| Formula | Space group | Case | Theory | Volume [Å³/atom] | experiment |
|---|---|---|---|---|---|
| LuNiC2 | P4/nmm, no. 129 | - | PET-OMat-S (machine-learned potential) | 11.0 | - |
| TaV2Rh3Ni6 | C2/m | +3% biaxial strain in the (100) plane | HSE06 hybrid DFT | 12.5 | - |
| Zr6GaP2 | P-62m, no. 189 | - | HSE06 hybrid DFT | 19.2 | - |
| D022 NbAl3 | - | -2% (110) biaxial strain | DFT-LDA | 14.8 | - |
| Sn5STe4 | Imm2, no. 44 | P = 4 GPa | r2SCAN meta-GGA | 28.9 | - |
| Pb2SeTe | Imma, no. 74 | - | GFN1-xTB (tight binding) | 28.1 | - |
| IrGe | P21/c | - | DFT (PBEsol) | 14.8 | IrGe (Pnma): volume = 15.37 Å³/atom (diffraction) |
| Hf3Pd2Al3 | P-62m, no. 189 | - | DFT (PBEsol) | 17.9 | - |
| EuSrTi2O6 | I-42m, no. 121 | P = 4 GPa | MACE-MPA-0 (machine-learned potential) | 12.0 | - |
| CoVO4 | P2/c, no. 13 | - | DFT (PBEsol) | 8.9 | - |
| InAl3SbAs3 | P3m1, no. 156 | +2% (0001) biaxial strain | r2SCAN meta-GGA | 26.6 | - |
| PtPbH6 | R-3m, no. 166 | - | B1WC | 9.7 | - |
| Mg4Hf4Cu3AgAu4 | P-43m | - | r2SCAN meta-GGA | 17.3 | - |
| CdPb4Se5 | I4/mmm, no. 139 | +1% (110) biaxial strain | GFN1-xTB (tight binding) | 26.4 | - |
| Rh8Ag | I4/mmm, no. 139 | - | r2SCAN meta-GGA | 14.4 | - |
| VW5Sn2 | P-4m2, no. 115 | - | DFT (PBEsol) | 16.2 | - |